{"compound": "VTlF2", "space_group": "R-3m, rhombohedral", "system": "(11-20)-oriented surface, 8.2 Å thick film", "method": "DFT-PBEsol", "calculated electronic band gap [eV]": 0.0}
{"compound": "Cs2AgCoI6", "space_group": "P-3m1", "method": "M08-SO", "calculated electronic band gap [eV]": 4.0}
{"compound": "MnGaGe", "space_group": "I4/mmm", "system": "(001) surface, 5.7 Å film", "method": "DFT-HSE06", "calculated electronic band gap [eV]": 0.0}
{"compound": "BaAu", "space_group": "Pnma, orthorhombic", "system": "(100)-oriented surface, 16.5 Å thick film", "method": "DFT-HSE06", "calculated electronic band gap [eV]": 0.0}
{"compound": "Mg3Zn2", "space_group": "Immm", "method": "HSE03", "calculated electronic band gap [eV]": 0.0}
{"compound": "Na2TiO3", "system": "(001) film, about 8 Å thick, with Ag for the outermost Na", "method": "optB86b-vdW", "calculated electronic band gap [eV]": 2.5}
{"compound": "WIrCo2", "space_group": "Cmcm", "system": "(001) surface, 8.3 Å film", "method": "DFT-HSE06", "calculated electronic band gap [eV]": 0.0}
{"compound": "MgNiIn", "space_group": "Pnma", "system": "(010) surface, 6.4 Å film", "method": "HSE03", "calculated electronic band gap [eV]": 0.0}
{"compound": "Ga2GeBi", "space_group": "I-42d", "method": "DFT-HSE06", "calculated electronic band gap [eV]": 0.0}
{"compound": "HfTiS4", "space_group": "P2_1, monoclinic", "system": "(100)-oriented surface, 11.6 Å thick film", "method": "DFT-HSE06", "calculated electronic band gap [eV]": 1.3}
{"compound": "PdZnIn4", "space_group": "P4/mmm", "system": "(101) surface, 14.8 Å film", "method": "DFT-HSE06", "calculated electronic band gap [eV]": 0.0}
{"compound": "Sb16Te5Se", "space_group": "P2/m", "method": "rev-vdW-DF2", "calculated electronic band gap [eV]": 0.0}
{"compound": "Zr2ZnN", "space_group": "R-3m, rhombohedral", "system": "(11-20)-oriented surface, 4.9 Å thick film", "method": "DFT-HSE06", "calculated electronic band gap [eV]": 0.0}
{"compound": "Sn5Te6", "space_group": "C2/m, monoclinic", "method": "HSEsol", "calculated electronic band gap [eV]": 0.0}
{"compound": "Co4Fe3Ni", "space_group": "P-4m2", "method": "HSE12s", "calculated electronic band gap [eV]": 0.0}
{"compound": "Au3Sn2Sb", "space_group": "C2/c, monoclinic", "system": "(001)-oriented surface, 9.5 Å thick film", "method": "DFT-HSE06", "calculated electronic band gap [eV]": 0.0}
{"compound": "HfNb2WN4", "space_group": "P-6m2, hexagonal", "method": "DFT-HSE06", "calculated electronic band gap [eV]": 0.0}
{"compound": "zinc silicon phosphide", "space_group": "C2, monoclinic", "method": "DFT-HSE06", "calculated electronic band gap [eV]": 1.5, "expt.": "ZnSiP2 (chalcopyrite, I-42d): band gap 2.1 eV (earlier experiments on single crystals)"}
{"compound": "VCoSi", "space_group": "R-3m", "method": "DFT-HSE06", "calculated electronic band gap [eV]": 0.6}
{"compound": "TaMo2N3", "space_group": "P-31m, trigonal", "method": "HSEsol", "calculated electronic band gap [eV]": 0.0}
{"compound": "Hg4Sr3ZnO8", "space_group": "R-3m", "method": "DFT-HSE06", "calculated electronic band gap [eV]": 3.5}
{"compound": "CsHgInCl6", "space_group": "P312, trigonal", "method": "HISS", "calculated electronic band gap [eV]": 4.8}
{"compound": "In2NAs", "space_group": "Pmc2_1, orthorhombic", "system": "(110)-oriented surface, 10.1 Å thick film", "method": "DFT-HSE06", "calculated electronic band gap [eV]": 1.0}
{"compound": "IrPt2", "space_group": "P-3m1, trigonal", "system": "(10-10)-oriented surface, 7.2 Å thick film", "method": "MS0", "calculated electronic band gap [eV]": 0.0}
{"compound": "TiSi3C4", "space_group": "Cm, monoclinic", "system": "(010)-oriented surface, 4.7 Å thick film", "method": "DFT-HSE06", "calculated electronic band gap [eV]": 0.9}
{"compound": "HfLi4Hg", "space_group": "C2/m, monoclinic", "method": "HISS", "calculated electronic band gap [eV]": 0.0}
{"compound": "Pd2InAl", "system": "(110) film, about 9 Å thick, with Ga for the outermost Al", "method": "WC", "calculated electronic band gap [eV]": 0.0}
{"compound": "HfNiAuAl", "space_group": "P-3m1, trigonal", "system": "(10-10)-oriented surface, 7.3 Å thick film", "method": "TM", "calculated electronic band gap [eV]": 0.0}
{"compound": "CoNiCu3", "space_group": "I4mm, tetragonal", "method": "PBEsol+DMFT", "calculated electronic band gap [eV]": 0.0}
{"compound": "SrIrZnSn", "space_group": "R3m, rhombohedral", "system": "(11-20)-oriented surface, 8.8 Å thick film", "method": "DFT-r2SCAN", "calculated electronic band gap [eV]": 0.0}
{"compound": "NiZn2Al6", "space_group": "P-62m, hexagonal", "system": "(10-10)-oriented surface, 6.0 Å thick film", "method": "DFT-r2SCAN", "calculated electronic band gap [eV]": 0.0}
{"compound": "Cs2IrFCl5", "space_group": "I4mm", "system": "(100) surface, 7.1 Å film", "method": "DFT-HSE06", "calculated electronic band gap [eV]": 1.6}